r2SCANh run on orthorhombic ZnSiN2 finished: calculated direct band gap = 5.03 eV, theoretical density = 4.93 g/cc, energy relative to the most stable decomposition products = -212 meV/atom
r2SCAN meta-GGA run on Tl4Sr8GaNb10ReO40 (P4/m) finished: theoretical density = 5.98 g/cc, energy relative to the most stable decomposition products = 27 meV/atom, cohesive energy per atom = 6.09 eV atom⁻¹
r2SCAN meta-GGA run on Sc2Hf3Ir3Cu2Sn2Sb3 (#160) finished: net spin moment = 0.00 μ_B/atom
r2SCAN meta-GGA run on Ni16CuGa7Al8 intermetallic (#35) finished: modulus of elasticity in shear = 61 GPa, Young's modulus = 164 GPa
r2SCAN+rVV10 run on CuHgSeBr (#51), (001) surface finished: ionization energy = 5.55 eV
r2SCAN meta-GGA run on Ti3Ta22Hg5 intermetallic (#75) finished: net spin moment = 0.00 μ_B/atom
r2SCAN+U run on TiVO4(OH) (#14) finished: E_f = -2.45 eV atom⁻¹
r2SCAN meta-GGA run on MgHf3Zn2Al18 intermetallic (#25) finished: net spin moment = 0.00 μ_B/atom
HSE06 hybrid DFT run on Gd2Ge2O7 (C2/m) finished: V/N = 14.6 Å3/atom; vs observed: Gd2Ge2O7 (P1): volume = 13.02 Å³/atom (diffraction)
r2SCAN meta-GGA run on Mn2CoGe (P4/nmm), elements: metals finished: lowest antisite pair formation energy = 0.66 eV
r2SCAN meta-GGA run on nickel zinc tin germanide (Ni12Zn9Sn2Ge) (#8) finished: theoretical density = 9.03 g/cc, energy relative to the most stable decomposition products = 47 meV/atom, cohesive energy per atom = 3.51 eV atom⁻¹, N(EF) = 0.45 per eV per atom
r2SCAN meta-GGA run on Zr2B3H (#166) finished: V/N = 10.0 Å3/atom
r2SCAN meta-GGA run on Li2Cu8Mg2As4S13 (#23), (011) surface finished: surface energy = 0.45 J m⁻²
DFT (PBEsol) run on CaRh2Zn3 intermetallic (#191), neutral V_Ca, Ca-rich finished: formation energy = 3.55 eV
r2SCAN meta-GGA run on NaYBi2MgI12 (#149) finished: calculated bandgap energy = 3.27 eV
r2SCAN+rVV10 run on HgW2S4 (R3) finished: calculated direct band gap = 0.17 eV